DFT results

Compound, Symmetry, System, experiment, Theory, Remark, Result
Li2HfTeO6, Pnn2, -, Li2HfTeO6 (R3): band gap = 3.98 eV (powder), HSE06, -, computed E_gap 5.28 eV
NaFeCr4S8, F-43m, start: HSE06, -, spin-polarised G0W0 from HSE06 (with r²SCAN+U's spin-orbit coupling added), -, "fundamental gap from one-shot GW on top of HSE06 including spin–orbit effects 1.89 eV; CBM spin splitting (G0W0+SOC, HSE06 starting point) 1.34 eV; E(lowest empty d) − E_CBM (G₀W₀/HSE06 + SOC) 0.00 eV"
Zr2P4O11F6, P21/m, (100)-oriented surface, -, r²SCAN+rVV10, perhaps lowered by a distortion, surface energy γ 0.13 J/m^2
Nb2Cu2B, Cm, -, -, r²SCAN, -, atomic volume 12.9 Å^3/atom